Simulation summary

AuScO2 [R-3m]
functional: SevenNet-l3i5+D3(BJ) (machine-learned potential)
elastic constant C44: 16.24 GPa
Poisson's ratio (Hill average): 0.386
longitudinal speed of sound in a polycrystal: 4.734 km/s
transverse speed of sound in a polycrystal: 2.039 km/s
elastic Debye temperature: 285.3 K

MnPb3O8 [R-3m]
functional: LDA (VWN)
magnetic moment: 0.25 μB per atom

PtRh3Al [Imm2]
functional: optPBE-vdW
density of states within about 0.2 eV of the Fermi level: 1.044 states/eV per atom

Ir3Fe3Cu2 [Cmmm], under biaxial strain of -1.2% in the (001) plane
functional: HSE06
magnetic moment: 1.58 μB per atom

Pb3Cd3S2Se4 [P-3m1]
functional: optB88-vdW
remark: doubtful: it includes the strain energy of another functional's geometry
formation energy: -0.58 eV per atom

Rh3IrAl4 [P4/mmm], 2.5 GPa
functional: TM
density of states within about 0.2 eV of the Fermi level: 0.266 states/eV per atom

Ga4Al4TeSe7 [P3m1], under biaxial strain of +1.5% in the (0001) plane
functional: HSE06+D3(BJ)
calculated band gap: 1.60 eV

Ag3AsO4 (silver orthoarsenate) [P-43n], 6 GPa
functional: PBEsol
volume: 13.4 Å³ per atom
measured: Ag3AsO4 (P-43n) at ambient pressure: volume = 14.31 Å³/atom (diffraction)

KCN [R3m], at 5 GPa
functional: RS-DDH
calculated band gap: 8.34 eV

Nb6FeAl2 [P-62m]
functional: LDA
remark: doubtful: it includes the strain energy of another functional's geometry
formation energy: -0.15 eV per atom

Cd3BN3 [P4/mmm]
functional: PBEsol
bulk modulus: 118 GPa

Hf7AlN2 [Fm-3m]
functional: BEEF-vdW
density of states within about 0.2 eV of the Fermi level: 0.857 states/eV per atom
shear modulus (Hill average): 70.75 GPa
Young's modulus (Hill average): 184.1 GPa
elastic constant C11: 243.5 GPa
elastic constant C12: 109.5 GPa
elastic constant C44: 73.34 GPa

YInCu2Te4 [P2/m]
functional: mBJ
median energy of the optical transitions: 3.213 eV

C4H12I4N2 [P-1]
functional: AK13
mean electronic relative permittivity: 3.634
long-wavelength refractive index (mean over directions): 1.906

NbB2 [P63/mmc]
functional: PBEsol
bulk modulus: 280 GPa

Cs2K2HgSb2 [R-3m]
functional: HSE06
calculated smallest direct gap: 1.428 eV
hole mass (harmonic mean over directions): 1.187 m_e